Calculated properties

We ran PBE+D3(BJ) on aluminum trichloride [C2/m] (+1% uniaxial deformation along [010]) and found that its average volume per atom is 22.5 Å³/atom. Experiment gives unstrained AlCl3 (C2/m) a volume of 22.09 Å³/atom (diffraction).

We ran EAM (force field) on hcp magnesium metal [P63/mmc] and found that its average volume per atom is 23.1 Å³/atom. Experiment gives it a volume of 23.79 Å³/atom (diffraction).

We ran DFT-LDA on wurtzite InAs [P63mc] and found that its average volume per atom is 27.2 Å³/atom. Measurements on InAs (F-43m) find a volume of 27.79 Å³/atom (diffraction).

We ran DFT-LDA on cubic BaZrO3 [Pm-3m] (+1% uniaxial strain along [111]) and found that its average volume per atom is 14.4 Å³/atom. When unstrained BaZrO3 (Pm-3m) is measured, the volume is 14.73 Å³/atom (diffraction).

When α-cristobalite silicon dioxide [P41212] is calculated with DFT (PBEsol), the average volume per atom is 14.9 Å³/atom. Experiment gives it a volume of 14.40 Å³/atom (338 K, diffraction).

We ran DFT (PBEsol) on ReNi2Si [Fm-3m] and found that its average DOS within approximately ±0.2 eV of the Fermi level is 1.180 states/eV per atom, its average vF is 2.540 10⁵ m/s and its degree of spin polarisation around EF is -3.16 %.

We ran DFT (PBEsol) on AlZr4N3 [P63/mmc] (at a pressure of 2.5 GPa) and found that its average DOS within approximately ±0.4 eV of the Fermi level is 0.251 states/eV per atom.

We ran HSE06@PBE on lanthanum(III) chloride [P63/m] (same cell size and shape as LaBr3) and found that its calculated energy band gap is 6.03 eV. As measured, LaCl3 (hexagonal, P63/m) has a band gap of 7.0 eV (single crystal, Ce-doped).

We ran SevenNet-l3i5 (machine-learned potential) on Ti2N2O [I4/mmm] and found that its bulk modulus is 180 GPa.

We ran DFT-LDA on Sn2Ti [I4/mcm] (same cell size and shape as MnSn2) and found that its calculated energy band gap is 0.00 eV.

We ran PET-OMat-S (machine-learned potential) on Zr2CrSi6 [C222] and found that its ΔHf is -0.37 eV atom⁻¹.

We ran PET-OMat-S (machine-learned potential) on Zn3Hf4 [P6/mmm] and found that its ΔHf is -0.17 eV atom⁻¹.

We ran r2SCAN meta-GGA on titanium [Fm-3m] and found that its bulk modulus is 112 GPa. Experiment gives Ti (P63/mmc) a bulk modulus of 101.3 GPa (298 K, ultrasonic sound velocities).

We ran PBE+D3(BJ) on VAsO5 [P-1] (+3% biaxial strain in the (001) plane) and found that its unit cell dimension a is 6.091 Å, its b-axis lattice constant is 6.531 Å, its lattice constant c is 6.642 Å, its density ρ is 3.070 g/cm³, its mean nearest-neighbour distance is 1.681 Å and its minimum first-shell distance around V is 1.562 Å.

We ran vdW-DF-C09 on ordered NiGe0.5Si0.5 [Pmn21] and found that its average volume per atom is 12.7 Å³/atom.

When a sheet of TiSSe is calculated with GFN1-xTB (tight binding), the average in-plane Young's modulus Y2D is 40.99 N/m.